At the r2SCAN+SOC level, BaZn2Sn (R-3m, No. 166) shows a formation energy from the elements of -0.3 eV/atom.
According to RPA@PBEsol, FeNi7 (Fm-3m, No. 225) (remark: doubtful: it includes the strain energy of another functional's geometry) has a formation energy from the elements of -0.1 eV/atom.
According to r2SCAN meta-GGA, ScSbSe (P4/nmm, No. 129) has a formation energy from the elements of -1.3 eV/atom.
At the PET-MAD-S 1.6 (machine-learned potential) level, LiGaS2 (I-42d, No. 122) shows a formation energy from the elements of -1.2 eV/atom.
In the lab, FeAs2 (Pnnm) shows a formation enthalpy of -44 kJ/mol, or -0.152 eV/atom (orthorhombic). At the optB88-vdW level, FeAs2 (Pnnm) (remark: doubtful: it includes the strain energy of another functional's geometry) shows a formation energy from the elements of -0.1 eV/atom.
At the DFT (PBEsol) level, SnMgSSe (P-4m2) shows a formation energy from the elements of -0.7 eV/atom.
According to GAM, In5As4Sb (R3m, No. 160) has a formation energy from the elements of -0.1 eV/atom.
At the PET-OMat-S (machine-learned potential) level, HfCuAl2 (P4/mmm, No. 123) shows a formation energy from the elements of -0.4 eV/atom.
At the HSE06 hybrid DFT level, Mg2Mn3O8 (P6_3mc, No. 186) (remark: doubtful: the cells may differ in a second way, such as a distortion that only some of them made, so their differences needn't come from the stated change) shows a formation energy from the elements of -2.0 eV/atom.
At the PET-OMat-S+D3(BJ) (machine-learned potential) level, MgAs2 (I4122) shows a formation energy from the elements of -0.3 eV/atom.
Measurements on P2S3 (phase not stated) find a formation enthalpy of -19.2 kcal/mol, or -0.167 eV/atom (relative to white phosphorus). At the r2SCAN+D4 level, P2S3 (Pnma, No. 62) (remark: doubtful: it includes the strain energy of another functional's geometry) shows a formation energy from the elements of -0.1 eV/atom.
According to MACE-MPA-0 (machine-learned potential), TaRuIrAl (Pmmm) has a formation energy from the elements of -0.7 eV/atom.
At the r2SCAN meta-GGA level, Zn2GaNO2 (Cmc2_1, No. 36) shows a formation energy from the elements of -1.3 eV/atom.
At the WC level, YAgTe2 (P-3m1, No. 164) shows a formation energy from the elements of -0.9 eV/atom.
In the lab, SrZrO3 (orthorhombic perovskite, Pnma) shows a formation enthalpy of -1768 kJ/mol (powder, 298.15 K, emf third-law analysis combined with binary oxide data). According to r2SCAN meta-GGA, SrZrO3 (C2/m, No. 12) has a formation energy from the elements of -3.5 eV/atom.
At the DFT (PBEsol) level, RuSbAs (Pmn2_1, No. 31) shows a formation energy from the elements of -0.3 eV/atom.
At the PET-OMat-S (machine-learned potential) level, Zn4SSeTe2 (R3m) shows a formation energy from the elements of -0.6 eV/atom.
At the MS1 level, Sc4Bi2AsTe (Cmmm, No. 65) shows a formation energy from the elements of -1.0 eV/atom.
At the HSE06 hybrid DFT level, chalcopyrite CuAlS2 shows a formation energy from the elements of -1.0 eV/atom.
At the BEEF-vdW level, Sn3NbGa2N2 (P3m1, No. 156) shows a formation energy from the elements of 0.1 eV/atom.
According to HSE06 hybrid DFT, YSc3Zn4 (P4/mmm) (remark: doubtful: it includes the strain energy of another functional's geometry) has a formation energy from the elements of -0.4 eV/atom.
At the r2SCAN+D3(BJ) level, TiV2S3Se3 (P3m1) shows a formation energy from the elements of -1.1 eV/atom.
At the HSE06 hybrid DFT level, Hf2CuGa (Fm-3m, No. 225) (remark: doubtful: it includes the strain energy of another functional's geometry) shows a formation energy from the elements of -0.3 eV/atom.
According to OFR2, Ti2LiSb3 (P-4m2) has a formation energy from the elements of -0.4 eV/atom.